Simulation summary

With LDA, we obtain for tetragonal CoCu2Al3 (P4/mmm) a calculated E_gap of 0.00 eV.

Calculations on Pb4SeTe3 (R-3m) (-3% uniaxial strain along [11-20]) with PBEsol yield a calculated E_gap of 0.38 eV.

Calculations on GaP (P63mc) (on the lattice of GaAs) with GW (G0W0 from PBE) yield a calculated E_gap of 1.56 eV. In the lab, GaP (P63mc) shows a band gap of 2.19 eV (nanostructure, film, 10 K, photoluminescence excitation).

Calculations on orthorhombic SnZnO2 (Pmma) with HSE06 yield a calculated E_gap of 0.68 eV.